Simulation summary

Crystal & Space group & Case & Functional & Remark & Result & experiment \\
\hline
NbPd$_2$(010) & Immm, orthorhombic & 5.9 Å slab & BLYP & - & work function 3.69 eV & - \\
In$_4$SbSe$_3$(100) & I4/mmm, tetragonal & 14.7 Å slab & PET-MAD-S 1.6 (machine-learned potential) & - & surface energy 0.28 J/m2 & - \\
Ga$_2$PSb & I$\bar{4}$2d, tetragonal & - & HISS & - & calculated smallest direct gap 1.960 eV & - \\
Hf4Mn & I4/m & Ti substituting for Hf, 1 in 20 & r2SCAN+SOC & doubtful: it includes the strain energy of another functional's geometry & substitution energy -0.02 eV & - \\
Y$_3$PtAg$_2$ & P4/mmm, tetragonal & - & GGA-PBEsol & - & volume 22.1 Å³/atom & - \\
CaIrInGa2Al & Pmma & (001) surface, 14.2 Å film & optB88-vdW & - & work function 3.35 eV & - \\
MnS$_2$ (manganese disulfide) & P$\bar{3}$m1, trigonal & ultrathin sheet, 1L & HSE06 hybrid DFT & doubtful & calculated band gap 0.63 eV & bulk MnS2 (Pa-3): band gap = 2.0 eV (approximate value quoted from Zhou et al.) \\
FrLiZnPo$_2$ & I$\bar{4}$m2, tetragonal & S at the Po position (SPo), 1 out of 10 & r2SCAN meta-GGA & - & substitution energy -0.87 eV & - \\
CsCu$_3$O$_2$ & P$\bar{3}$m1, trigonal & Zn at the Cu position (ZnCu), 1 out of 18 & r2SCAN meta-GGA & - & substitution energy 0.94 eV & - \\
MoRh$_2$Cu(100) & I4/mmm, tetragonal & 5.8 Å slab & r2SCAN meta-GGA & - & density of states within about 0.2 eV of the Fermi level 1.109 states/eV per atom & - \\
YScAuAg(110) & F$\bar{4}$3m, cubic & 9.8 Å slab & r2SCAN meta-GGA & - & calculated band gap 0.00 eV & - \\
InGaPSb & P3m1, trigonal & - & r2SCAN+D3(BJ) & - & density of states within about 0.2 eV of the Fermi level 0.112 states/eV per atom & - \\
Pb$_4$Sn$_2$Mg$_2$Te$_3$S$_5$ & P1, triclinic & - & GGA-PBEsol & - & formation energy -0.56 eV/atom & - \\
orthorhombic Ba2SiO4 & Pnma & Sc substituting for Ba (20-fold site), 1 in 8 & BEEF-vdW & - & substitution energy 2.04 eV & - \\
Sc4Ni4GaSi3 & P2/m & - & GGA-PBEsol & - & volume 14.0 Å³/atom & - \\
Cd$_6$ZnSe$_3$Te$_4$ & Cm, monoclinic & Sb at the Te position (SbTe) (site 3 of 4), 8.33% Sb-doped & r2SCAN meta-GGA & - & lattice constant a 14.87 Å; lattice constant b 4.400 Å; lattice constant c 13.48 Å; mean distance from the doped site to its 4 nearest neighbours 2.723 Å; change in volume per atom -0.194 % & - \\
YScSb$_2$ & R$\bar{3}$m, rhombohedral & Lu at the Y position (LuY), 1 out of 7 & GGA-PBEsol & - & density of states within about 0.4 eV of the Fermi level 0.189 states/eV per atom & - \\
kyanite (Al$_2$SiO$_5$) & - & Mg at the Al position (MgAl) (site 2 of 4), 1 out of 8 & r2SCAN meta-GGA & - & lattice constant a 5.618 Å; lattice constant b 7.156 Å; lattice constant c 7.900 Å; mean distance from the doped site to its 6 nearest neighbours 2.025 Å; change in volume per atom 1.847 % & - \\
HfZr$_3$Al$_2$C$_2$ & P3m1, trigonal & neutral Al vacancy (VAl) (next to 6 Al and 6 Zr), 32-atom simulation cell, with respect to the elemental phases & optB88-vdW & doubtful: it includes the strain energy of another functional's geometry & formation energy 2.62 eV & - \\
Mg$_2$STe & R3m, rhombohedral & neutral interstitial Cu (Cu$_\text{i}$), 64-atom simulation cell, with respect to the elemental phases & GGA-PBEsol & - & formation energy 1.86 eV & - \\
Mg$_2$TiSiN$_4$ & Pmn2$_1$, orthorhombic & P at the N position (PN) (site 1 of 3), 1 out of 16 & AM05 & doubtful: it includes the strain energy of another functional's geometry & substitution energy 3.57 eV & - \\
CaYIr$_2$Ga(100) & Imm2, orthorhombic & 10.1 Å slab & GGA-PBEsol & - & work function 3.46 eV & - \\
Hf2WSi2 & P4/mbm & (100) surface, 16.5 Å film & r2SCAN+SOC & - & density of states within about 0.2 eV of the Fermi level 0.528 states/eV per atom & - \\
Sc$_4$Ge$_3$ & I$\bar{4}$3d, cubic & Sn at the Ge position (SnGe), 8.33% Sn-doped & GGA-PBEsol & - & density of states within about 0.4 eV of the Fermi level 0.530 states/eV per atom & - \\